We ran r2SCAN+rVV10 on As<sub>2</sub>AlB<sub>3</sub>N<sub>6</sub> [P3m1] and found that its theoretical E<sub>g</sub> is 0.00 eV.

We ran HSE06@PBE on AlInPAs [R3m] (+1% equibiaxial strain in (10-10)) and found that its theoretical E<sub>g</sub> is 1.32 eV.

Experiment gives AlGa2N3 (alloy, P63mc) a band gap of 4.09 eV (film, photoluminescence peak). We ran DFT (r2SCAN) on AlGa<sub>2</sub>N<sub>3</sub> [I-4m2] and found that its theoretical E<sub>g</sub> is 3.08 eV.

When an isolated sheet of NbS<sub>2</sub>I<sub>2</sub> is calculated with rSCAN, the theoretical E<sub>g</sub> is 1.73 eV.

When SiO2 (phase not stated) is measured, the band gap is 9.0 eV (indirect). We ran GW (G0W0@PBE) on SiO2 [Fd-3m] and found that its theoretical E<sub>g</sub> is 8.51 eV.

We ran WC on Cd<sub>2</sub>SSe [P-4m2] and found that its theoretical E<sub>g</sub> is 0.65 eV.

We ran rSCAN on B2 AlRh (6 GPa) and found that its theoretical E<sub>g</sub> is 0.00 eV.

We ran hybrid DFT (HSE06) on ScInO<sub>3</sub> [P3m1] (-1.2% equibiaxial strain in (11-20)) and found that its theoretical E<sub>g</sub> is 3.67 eV.

Experimentally, Hf3N4 (cubic Th3P4 type, I-43d) has a band gap of 1.8 eV (nearly direct; spectroscopy combined with theory, soft X-ray spectroscopy). When spinel Hf<sub>3</sub>N<sub>4</sub> is calculated with HSE06@PBE, the theoretical E<sub>g</sub> is 1.97 eV.

When PbMg<sub>2</sub> [Fm-3m] ([110] axis strained uniaxially by -1%) is calculated with r2SCAN+D3(BJ) (remark: doubtful: so small a gap may close between the k-points), the theoretical E<sub>g</sub> is 0.08 eV.

Measurements on LiF (Fm-3m) find a band gap of 14.0 eV (approximate value). We ran HSE06@PBE on LiF [I4/mmm] and found that its theoretical E<sub>g</sub> is 9.07 eV.

Experimentally, PtS2 (P-3m1) has a band gap of 0.95 eV. When 1T-PtS<sub>2</sub> is calculated with GW (G0W0@PBE), the theoretical E<sub>g</sub> is 1.21 eV.

When Pb<sub>3</sub>Si<sub>3</sub>N<sub>8</sub> [P-6] is calculated with DFT-PBE (remark: doubtful: the gap is so narrow that the bands may be crossed or inverted), the theoretical E<sub>g</sub> is 0.09 eV.

We ran HSE06@PBE on antifluorite K<sub>2</sub>Se [Fm-3m] and found that its theoretical E<sub>g</sub> is 2.96 eV.

In experiments on unstrained MoN (hexagonal, ordered, P63mc), the band gap is 0 eV (a metal, no gap). We ran rSCAN on delta2-MoN (+1.5% equibiaxial strain in (11-20)) and found that its theoretical E<sub>g</sub> is 0.00 eV.

We ran DFT-PBEsol on NbTaAl<sub>2</sub>N<sub>4</sub>O<sub>2</sub> [P1] ([100] axis strained uniaxially by -0.8%) and found that its theoretical E<sub>g</sub> is 2.79 eV.

When layered NbLiO<sub>2</sub> is calculated with DFT-PBE, the theoretical E<sub>g</sub> is 1.57 eV.

We ran DFT-PBE on NbZr<sub>2</sub>HfO<sub>8</sub> [P-4m2] (-0.75% equibiaxial strain in (001)) and found that its theoretical E<sub>g</sub> is 0.00 eV.

We ran HSE06@PBE on SnGeO<sub>2</sub> [Cmc2<sub>1</sub>] (2 GPa) and found that its theoretical E<sub>g</sub> is 2.07 eV.

Experimentally, SnO2 (P42/mnm) has a band gap of 3.7 eV (rutile, 0 K). We ran WC on rutile SnO2 [P42/mnm] and found that its theoretical E<sub>g</sub> is 0.69 eV.

In experiments on BiLi3 (Fm-3m), the band gap is 0.7 eV (thermal gap). We ran HSE06@PBE on cubic BiLi<sub>3</sub> and found that its theoretical E<sub>g</sub> is 0.81 eV.

We ran DFT-PBEsol on FeBi<sub>2</sub>ScO<sub>6</sub> [R3] (+1.5% equibiaxial strain in (0001)) (remark: not the ground state) and found that its theoretical E<sub>g</sub> is 0.92 eV.

We ran DFT (r2SCAN) on Ir4Ni4Ge3Si5 [Pm] and found that its theoretical E<sub>g</sub> is 0.00 eV.

We ran hybrid DFT (HSE06) on PbZnS<sub>2</sub> [P-6m2] and found that its theoretical E<sub>g</sub> is 0.77 eV.

We ran DFT (r2SCAN) on KLaHf2O6 [Amm2] and found that its theoretical E<sub>g</sub> is 4.08 eV.

We ran PBE+D3(BJ) on cristobalite-type BAsO4 [I-4] (+3% biaxial strain in the (001) plane) and found that its theoretical E<sub>g</sub> is 4.15 eV.

We ran HSE06@PBE on Cd<sub>3</sub>PbSe<sub>4</sub> [Cm] and found that its theoretical E<sub>g</sub> is 1.68 eV.

We ran HSE06@PBE on SnHfSi<sub>2</sub>O<sub>8</sub> [Pm] and found that its theoretical E<sub>g</sub> is 4.28 eV.

We ran GW (G0W0@PBEsol) on Mg2ZnO3 [P-3m1] (+1% biaxial strain in the (0001) plane) and found that its theoretical E<sub>g</sub> is 5.09 eV.

Measurements on BaZrO3 (cubic perovskite, Pm-3m) at ambient pressure find a band gap of 4.74 eV (UV-visible transmittance). When cubic BaZrO3 [Pm-3m] (at 8 GPa, started as Pm-3m) is calculated with HSE06@PBE, the theoretical E<sub>g</sub> is 5.14 eV.

We ran HSE06@PBE on SnGeSeTe [R3m] and found that its theoretical E<sub>g</sub> is 0.63 eV.

We ran DFT-PBE on Al<sub>2</sub>GaCaAs [P3m1] ([0001] axis strained uniaxially by -3%) and found that its theoretical E<sub>g</sub> is 0.00 eV.